Calculated properties

According to MACE-MPA-0+D3(BJ) (machine-learned potential), Cs$_3$AgO in P6$_3$/mmc, no. 194 (remark: without LO-TO splitting) has a highest phonon wavenumber at q = 0 (without LO–TO splitting) of 289 cm-1.
In the lab, unstrained AgCl (Fm-3m) shows a highest zone-centre phonon of 105 cm⁻¹ (290 K, far-infrared reflection). At the PBEsol level, rock-salt silver monochloride (+3% shear strain between [001] and [110]) (remark: without LO-TO splitting) shows a highest phonon wavenumber at q = 0 (without LO–TO splitting) of 122 cm-1.
According to PET-OMAD-S (machine-learned potential), Re$_2$MoO$_9$ in Cmmm, no. 65 (remark: without LO-TO splitting) has a highest phonon wavenumber at q = 0 (without LO–TO splitting) of 854 cm-1.
At the WC level, elemental ruthenium (Ru) (remark: without LO-TO splitting) shows a highest phonon wavenumber at q = 0 (without LO–TO splitting) of 272 cm-1.
According to SevenNet-l3i5 (machine-learned potential), CaSnZr2O6 in P4/mmm (remark: without LO-TO splitting) has a highest phonon wavenumber at q = 0 (without LO–TO splitting) of 759 cm-1.
According to PET-OMat-S+D3(BJ) (machine-learned potential), MgZn$_2$S$_2$Se in P3m1, no. 156 (remark: without LO-TO splitting) has a highest phonon wavenumber at q = 0 (without LO–TO splitting) of 361 cm-1.
According to PET-OMat-S (machine-learned potential), Sc2InB2N5 in R-3m (remark: without LO-TO splitting) has a highest phonon wavenumber at q = 0 (without LO–TO splitting) of 705 cm-1.
According to r2SCAN, CdZnSSe in P3m1 (remark: without LO-TO splitting) has a highest phonon wavenumber at q = 0 (without LO–TO splitting) of 324 cm-1.
In experiments on Si0.75Ge0.25 (diamond-type random alloy, Fd-3m), the highest zone-centre phonon is 502 cm⁻¹ (film, 300 K, Raman scattering). At the GFN1-xTB (tight binding) level, GeSi$_3$ in Fmm2, no. 42 (-1.5% uniaxial strain along [001]) (remark: without LO-TO splitting) shows a highest phonon wavenumber at q = 0 (without LO–TO splitting) of 447 cm-1.
At the SevenNet-l3i5 (machine-learned potential) level, TiWNi3Al3 in R3m (remark: without LO-TO splitting) shows a highest phonon wavenumber at q = 0 (without LO–TO splitting) of 329 cm-1.
According to PBE, MgMnF4 in Cmmm (remark: without LO-TO splitting) has a highest phonon wavenumber at q = 0 (without LO–TO splitting) of 473 cm-1.
According to PBE+D3(BJ), α-tin(II) oxide in P4/nmm, no. 129 (remark: without LO-TO splitting) has a highest phonon wavenumber at q = 0 (without LO–TO splitting) of 451 cm-1.